First-principles data

## WO2F2 (space group Pmc21), Ru_W
the study of a defect in HSE06 (in r2SCAN+rVV10's lattice) results
donor level below the CBM (HSE06): 2.94 eV
defect acceptor charge transition level (CTL) relative to EV from the HSE06 hybrid functional: 1.87 eV
depth of the deepest CTL from the closest band edge (HSE06 hybrid functional): 1.87 eV

## Ba2SnS4 (10-1) surface (space group P21/c)
r²SCAN results
E_surf: 0.35 J m-2

## Sr24Ca7MnO32 (space group R3m)
PBE0 results
ΔEf: -2.77 eV per atom

## NaEu2Zn (space group P4/mmm)
r2SCAN+rVV10 results
surface energy γ of the lowest-energy face in its most stable termination: 0.24 J m-2

## Ta5Se2 (space group I4/mmm)
optB86b-vdW results
total magnetic moment per atom: 0.00 μB per atom

## ScZn2Ge (space group P4/mmm)
r²SCAN results
ΔEf: -0.44 eV per atom

## Ag24NbSb7S32 (space group Cm)
r2SCANh results
ΔEf: -0.26 eV per atom

## SmRhBi (101) surface (space group Pnma), slab: large
RPBE results
*OOH adsorption energy ΔE from RPBE: 2.68 eV

## BiAuO2 (space group Cmcm)
r²SCAN results
total magnetic moment per atom: 0.00 μB per atom

## Ba3SnN (space group P63/mmc)
r²SCAN results
calculated density: 5.23 g/cc
ΔE vs. competing phases: 13 meV atom⁻¹
E_coh: 3.57 eV per atom
DOS at EF: 0.63 per eV per atom

## ordered Hf0.25Zr0.75N (10-10) surface (space group P-3m1)
r²SCAN results
workfunction: 3.11 eV

## NiTh4S3 (space group I4/mmm)
r2SCAN+rVV10 results
calculated density: 9.55 g/cc
ΔE vs. competing phases: -23 meV atom⁻¹
E_coh: 6.62 eV per atom
DOS at EF: 0.55 per eV per atom

## BaPt2SnBi (010) surface (space group P21/m)
r2SCAN+rVV10 results
E_surf: 0.91 J m-2

## Na3Pd (space group Fm-3m), (100) surface
r²SCAN results
remark: perhaps lowered by a distortion
E_surf: 0.30 J m-2

## Ta6Mo5Fe (001) surface (space group Immm)
r²SCAN results
E_surf: 2.83 J m-2

## beta-As2Te3 (space group R-3m), interstitial Zn
the study of a defect (r2SCAN+rVV10, against HSE06's band edges) results
ΔHf of the defect at EF = E_VBM + Eg/2 in its most favorable growth limit: 1.37 eV
interstitial formation energy at mid-gap (elemental reference): 0.30 eV

## Pt3Se4 (0001) surface (space group R-3m)
r²SCAN results
r²SCAN adsorption energy of O: 2.163 eV
r2SCAN Ead(OOH): 4.50 eV
r²SCAN adsorption energy difference ΔE_O − ΔE_OOH: -2.34 eV

## La3Zn11 (123) surface (space group Immm)
r²SCAN results
remark: on (123), with the saddle 0.25 eV below the gas
kinetic barrier to dissociative adsorption of N2 gas with the r2SCAN meta-GGA: 0.00 eV

## LaIrGe3 (space group I4mm)
r²SCAN results
total magnetic moment per atom: 0.00 μB per atom

## wurtz-stannite Cu2HgSiS4
HSE results
HSE06 hole complexity factor: 1.4
smallest principal hole effective mass (HSE06): 0.62 m_0
HSE06-calculated hole mass mh along the highest-mass direction: 1.63 m_0
smallest HSE06 direct gap between the top two valence bands near the band edge: 0.04 eV
assured hole Fermi surface complexity factor (HSE06): 1.1
assured valence-band density of states effective mass at the HSE06 level: 0.85 m_0

## La3RhSe2 (001) surface (space group I4/mmm)
RPBE results
nitrogen adsorption energy calculated with the RPBE functional: 0.89 eV

## molybdomenite (PbSeO3), (001) face
band alignment (HSE06, as a correction to r2SCAN+rVV10) results
minimum band offset relative to CdTe (HSE06): 0.34 eV
Ev(CdTe) − Ev (HSE06, lowest-energy facet): 0.34 eV
conduction-band discontinuity with respect to CdTe (HSE06 hybrid functional, lowest-energy surface): 2.12 eV

## CON6 (space group Pnma)
r2SCAN+rVV10 results
calculated density: 1.82 g/cc
ΔE vs. competing phases: 607 meV atom⁻¹
E_coh: 4.60 eV per atom

## Sc2WRu3 (space group Cmmm), (010) surface
r²SCAN results
E_surf: 1.98 J m-2

## Hf2BN (space group Cmcm), dilute Cl solute
r²SCAN results
ΔH_sol(Cl on N site): 1.00 eV
enthalpy of solution of Cl substituting for N at the solubility limit: 4.01 eV
ΔV per Cl-for-N substitution: 10.5 Å3

## orthorhombic Bi2SiO5 (space group Cmc21)
HSE results
computed band gap Eg: 4.06 eV

## Y3InO6 (space group R-3)
HSE results
computed band gap Eg: 5.22 eV
experiment: Y1.5In0.5O3 (alloy, Ia-3): band gap = 4.7 eV (film, UV-vis transmission)

## Al5As3S3 (space group Pmm2)
HSE06+D3 results
computed minimum direct band gap: 2.15 eV
bandgap calculated with spin–orbit coupling (SOC): 2.14 eV
calculated density: 3.14 g/cc
ΔE vs. competing phases: 60 meV atom⁻¹

## BaFeF5 (space group P212121)
r2SCAN+rVV10 results
ΔEf: -3.38 eV per atom

## La11Au12SiBi16 (space group P1)
HSEsol results
V/N: 26.8 Å³ per atom

## V2GeN (space group P63/mmc)
GGA-PBEsol results
G: 95 GPa
Young's modulus E: 247 GPa

## D019 Fe3Sn (space group P63/mmc), (21-30) surface
r²SCAN results
E_surf: 1.38 J m-2